Simulation summary

Task: estimate the DFT-PBEsol result for Ca2NiPd (Fm-3m).
Answer: ΔE_f -0.26 eV per atom

Task: estimate the rVV10 result for Li2TeIBr5 (No. 8) (uniaxial [100] strain of +2%, laterally clamped).
Answer: energy relative to the unstrained structure 1.366 meV/atom and uniaxial stress σ (positive in tension) 0.728 GPa

Q: What does DFT-r2SCAN give for GaHf2As3 (No. 115) (remark: doubtful)?
A: The ρλ figure of merit for c-axis transport is 55.91 10⁻¹⁶ Ω m².

Task: estimate the r2SCAN+rVV10 result for TiSc2O (No. 65).
Answer: density of states within about 0.2 eV of the Fermi energy 0.707 states/eV per atom and Fermi velocity averaged over the Fermi surface 2.937 10⁵ m/s

Q: What does DFT-r2SCAN give for Ta5ZrC6 (No. 164)?
A: The electron-phonon resistivity at 300 K is 25.1 μΩ-cm.

Q: What does DFT-PBEsol give for HfCo2Si2 (No. 139) (under 4 GPa pressure)?
A: The atomic volume is 12.7 Å3/atom.

Task: estimate the DFT (LDA) result for CaCs2Cl4 (No. 139).
Answer: mean electronic dielectric constant ε_∞ 2.641, directionally averaged long-wavelength refractive index 1.625 and optical anisotropy Δn (n_e − n_o) -0.001

Task: estimate the DFT (LDA) result for ZrHfAsP (No. 187).
Answer: theoretical VBM–CBM gap 0.00 eV

Task: estimate the DFT-HSE06 result for zinc blende beryllium selenide.
Answer: theoretical VBM–CBM gap 3.52 eV
In the lab, BeSe (F-43m) shows a band gap of 4.0 eV.

Q: What does DFT-PBEsol give for Ti5Rh3 (P4/mmm)?
A: The density of states within about 0.2 eV of the Fermi energy is 0.781 states/eV per atom, the Voigt–Reuss–Hill shear modulus is 66.00 GPa, the Hill Young's modulus E_H is 176.5 GPa, the elastic constant C11 is 239.7 GPa, the elastic constant C12 is 160.0 GPa and the elastic constant C13 is 145.5 GPa.

Task: estimate the vdW-DF2 result for MgK2GeSe3S (No. 8) (remark: doubtful).
Answer: m_h* (harmonic average over directions) 0.926 m₀

Task: estimate the HSEsol+SOC result for Ru4NbWTi2 (No. 123).
Answer: density of states within about 0.2 eV of the Fermi energy 0.817 states/eV per atom

Q: What does DFT-r2SCAN give for Heusler AlCu2Ti (-3% [110] uniaxial strain)?
A: The density ρ is 6.336 g/cc, the mean nearest-neighbor separation is 2.559 Å, the smallest first-neighbour distance of copper is 2.556 Å, the distance from copper to the furthest atom in its first coordination sphere is 2.608 Å and the mean transverse strain ε_trans is 1.024 %.

Q: What does DFT-r2SCAN give for PbAl2HgBr4 (No. 12) (in the unit cell of HgTl2PbBr4)?
A: The mean nearest-neighbor separation is 2.676 Å and the mean distance between the aluminum site and the 8 closest atoms is 3.276 Å.

Q: What does DFT-HSE06 give for Ni3IrY2 (No. 166)?
A: The atomic volume is 15.8 Å3/atom.

Q: What does DFT-PBEsol give for Hg7MgSSe7 (No. 156)?
A: The lowest zone-center optical phonon frequency (negative if imaginary) is 13.11 cm⁻¹.

Task: estimate the r2SCAN+D3(BJ) result for InRhSc4 (No. 123) (in the unit cell of Hf4RhIn).
Answer: density of states within about 0.2 eV of the Fermi energy 0.470 states/eV per atom, spin polarization near the Fermi level 11.02 % and maximum atom-resolved spin moment 0.562 μ_B

Task: estimate the RPA@r2SCAN result for TiHfGe2C4 (No. 156).
Answer: ΔE_f 0.16 eV per atom

Task: estimate the PBEsol0 result for rock salt calcium oxide (No. 225) (under biaxial strain of +2% in the (110) plane, other dimensions fixed) (remark: without LO-TO splitting).
Answer: highest-frequency Γ mode without LO–TO splitting 273 cm⁻¹
Experimentally, unstrained CaO (Fm-3m) has a highest zone-centre phonon of 295 cm⁻¹ (infrared dielectric response).

Task: estimate the DD-r2SCANH result for Ac2O3 (actinium oxide) (No. 164) (under 16 GPa pressure).
Answer: theoretical direct band gap 6.016 eV

Task: estimate the DFT-HSE06 result for BaY2O4 (Fd-3m).
Answer: elastic constant C44 51.34 GPa, Poisson's ratio (Voigt–Reuss–Hill average) 0.352, isotropic aggregate V_P 5.611 km s⁻¹, shear sound speed (polycrystalline) 2.682 km s⁻¹ and elastic Debye temperature θ_D 345.9 K

Q: What does Stillinger-Weber (force field) give for Cd4Zn3S6Se (R3m) (at 4 GPa)?
A: The lowest zone-center optical phonon frequency (negative if imaginary) is 39.57 cm⁻¹.

Q: What does MN12-SX give for RhAsSe (No. 198)?
A: The theoretical direct band gap is 2.292 eV.

Task: estimate the SevenNet-l3i5 (machine-learned potential) result for InAu6 (No. 123).
Answer: K_0 105 GPa

Q: What does WC give for ZnNiBaAs2 (No. 119)?
A: The density of states within about 0.2 eV of the Fermi energy is 0.602 states/eV per atom.

Task: estimate the LDA (VWN) result for MoLiNa2F6 (No. 225).
Answer: maximum atom-resolved spin moment 1.899 μ_B

Q: What does mBEEF give for TlGaS2 (thallium gallium disulfide) (No. 140)?
A: The atomic volume is 27.0 Å3/atom.

Q: What does DFT-HSE06 give for Rh6TaW (No. 187)?
A: The density of states within about 0.2 eV of the Fermi energy is 0.488 states/eV per atom.

Task: estimate the mBJ result for AlGaNP (No. 26).
Answer: average electron effective mass 0.30 m₀

Task: estimate the MS2 result for Ga2CuAgSeSTe2 (No. 1).
Answer: theoretical VBM–CBM gap 0.51 eV

Q: What does DFT-PBEsol give for MoW2Nb3 (No. 10) (uniaxial [001] strain of +2.25%, laterally clamped)?
A: The density of states within about 0.2 eV of the Fermi energy is 0.630 states/eV per atom, the energy relative to the unstrained structure is 8.920 meV/atom and the uniaxial stress σ (positive in tension) is 7.340 GPa.

Q: What does MACE-MPA-0 (machine-learned potential) give for CaAl2O4 (monocalcium aluminate) (No. 11)?
A: The atomic volume is 10.7 Å3/atom.
Measurements on CaAl2O4 (P21/c) find a volume of 12.76 Å³/atom (diffraction).